Compound & Space group & System & Method & Result & measured \\
\hline
fluorite-type barium chloride & - & K replacing Ba, doped with 25% potassium & DFT (r2SCAN) & net spin magnetization integrated over the cell 0.969 Bohr magnetons; highest spin magnetic moment among all atomic sites 0.097 Bohr magnetons & - \\
HfN$_3$Zr$_2$ & Immm & (001) surface, thickness t = 4.8 Å & PET-OMat-S (machine-learned potential) & surface energy σ 2.31 J/m2 & - \\
ordered Mg$_{0.5}$Zn$_{0.5}$Se & P6$_3$mc & - & SevenNet-l3i5 (machine-learned potential) & ΔE$_f$ -0.97 eV per atom & - \\
S$_3$SeVW & P3m1 & - & DFT (PBEsol) & average DOS within approximately ±0.4 eV of the Fermi level 0.282 states/eV per atom; spin polarisation in the vicinity of the Fermi level -15.41 %; highest spin magnetic moment among all atomic sites 0.650 Bohr magnetons & - \\
rock salt lutetium monoselenide & - & (110) surface, thickness t = 9.8 Å & DFT (PBEsol) & surface energy σ 0.99 J/m2 & - \\
tin disulfide (SnS$_2$) & - & nanosheet & HSE06+D3(BJ) & electron affinity 5.03 eV & - \\
Co$_5$In$_2$N$_2$Ti & I4/mmm & - & SevenNet-l3i5 (machine-learned potential) & average volume per atom 11.9 A^3/atom & - \\
hcp osmium & - & (10-11) surface, thickness t = 12.5 Å & DFT (PBE) & surface energy σ 3.50 J/m2 & - \\
AlInGaPSb2 & C2221 & - & DFT (PBEsol) & aggregate compressional wave velocity V$_P$ 4.460 km s⁻¹; S-wave velocity of the polycrystalline material 2.492 km s⁻¹; Debye temperature Θ$_D$ from the average sound velocity 273.8 K & - \\
InGa2P2As & Cm & (010) surface, 4.0 Å film & DFT (PBEsol) & surface energy σ 0.59 J/m2 & - \\
ordered In$_{0.5}$Ga$_{0.5}$B$_3$N$_2$P$_2$ & Cm & - & PET-OMAD-S (machine-learned potential) & ΔE$_f$ -0.15 eV per atom & - \\
CGeSi$_2$ & R3m & - & DFT (r2SCAN) & ΔE$_f$ 0.34 eV per atom & - \\
α-gadolinium & - & - & DFT (r2SCAN) & average v$_F$ 4.430 10⁵ m/s; highest spin magnetic moment among all atomic sites 7.092 Bohr magnetons & ordered moment 6.44 μB (single crystal, for Gd, local 4f moment by spin density integration, below saturation at unstated measurement temperature, excludes conduction electron polarization, polarized neutron diffraction) \\
ordered Sn$_{0.5}$Ge$_{0.5}$ & P3m1 & Pb replacing Sn, 1 out of 18 & DFT (r2SCAN) & lattice parameter a 4.338 angstrom; lattice parameter c 7.125 angstrom; mean dopant–neighbour distance over the 4 closest atoms 2.719 angstrom; ΔV$_{atom}$/V$_{atom}$ 0.545 % & - \\
Sb$_2$Se$_2$Te & C2/m & - & hybrid DFT (HSE06) & calculated electronic band gap 0.43 eV & - \\
hexagonal yttria & P-3m1 & (11-20) surface, thickness t = 7.3 Å & r2SCAN+D3(BJ)-ATM & surface energy σ 1.73 J/m2 & Y2O3 (cubic, Ia-3): mean surface energy 1.66 J/m² (surface enthalpy) \\
CoRuTaTi & P4mm & - & DFT (PBE) & lattice parameter a 3.080 angstrom; lattice parameter c 6.178 angstrom; ρ$_{calc}$ 11.02 g/cm^3; mean nearest-neighbour (NN) spacing 2.645 angstrom; shortest interatomic distance 2.618 angstrom & - \\
GaIn$_2$P$_3$ & I-4m2 & S replacing P (next to 4 In), 1 out of 15 & SevenNet-l3i5 (machine-learned potential) & substitution energy E$_{sub}$ -0.65 eV & - \\
zinc telluride (ZnTe) & I-4m2 & neutral Te vacancy, (001)-oriented, in-plane biaxial strain of +1.5%, supercell size 32 atoms & DFT (PBEsol) & calculated largest gap near E$_F$ 1.468 eV; calculated energy separation between the highest filled and lowest empty states 1.468 eV & undoped ZnTe (zincblende, F-43m): band gap 2.3 eV \\
niobium monocarbide (NbC) & - & (001)-oriented slab, thickness ~11 Å, Ta replacing the outermost Nb atoms & DFT (PBE) & mean nearest-neighbour (NN) spacing 2.178 angstrom; thickness between the outermost atoms 9.105 angstrom; minimum distance d$_{min}$ from a substitution site to any atom in the rest of the slab 2.094 angstrom & - \\
Ge$_3$NiPt$_5$Si & Amm2 & - & DFT (PBE) & average DOS within approximately ±0.4 eV of the Fermi level 0.405 states/eV per atom & - \\
ZnSnCTe & R3m & (11-20) surface, 3.8 Å film & MACE-MPA-0 (machine-learned potential) & surface energy σ 0.33 J/m2 & - \\
GeNiSi$_2$Ti$_2$ & C2 & - & DFT (PBEsol) & average volume per atom 13.9 A^3/atom & - \\
Ge$_2$S$_2$Sb$_2$Se$_2$Te & Cm & - & SevenNet-0 (machine-learned potential) & average volume per atom 28.1 A^3/atom & - \\
KVH3 & Pm-3m & - & DFT (PBEsol) & highest spin magnetic moment among all atomic sites 2.461 Bohr magnetons & - \\
FH$_3$Na$_4$ & P4/mmm & (110) surface, thickness t = 12.0 Å & HSE06@PBE & ionization potential (IP) 5.10 eV & - \\
monoclinic ClKO$_3$ & - & (010) surface, thickness t = 14.0 Å & DFT (PBEsol) & ionization potential (IP) 6.68 eV & - \\
Al$_4$PdZn & I422 & (100) surface, thickness t = 9.3 Å & DFT (PBE) & mean nearest-neighbour (NN) spacing 2.541 angstrom; geometric slab thickness excluding atomic radii 7.253 angstrom; shortest interatomic distance 2.507 angstrom & - \\
Zn & Fm-3m & - & DFT (PBE) & average volume per atom 15.3 A^3/atom & Zn (P63/mmc): volume 15.21 Å³/atom (diffraction) \\
BaO$_6$PbTi$_2$ & I4mm & - & DFT (PBE) & mean electronic dielectric constant ε$_∞$ 5.652; mean long-wavelength refractive index 2.377; optical anisotropy Δn (n$_e$ − n$_o$) -0.132 & - \\
WVS2Se2 & P3m1 & - & r2SCAN+D3(BJ) & average DOS within approximately ±0.4 eV of the Fermi level 0.163 states/eV per atom; spin polarisation in the vicinity of the Fermi level -28.56 %; highest spin magnetic moment among all atomic sites 0.918 Bohr magnetons & - \\
ordered W$_{0.75}$Mo$_{0.25}$Se$_{1.5}$Te$_{0.5}$ & Pm & - & PET-OMat-S+D3(BJ) (machine-learned potential) & ΔE$_f$ -0.46 eV per atom & - \\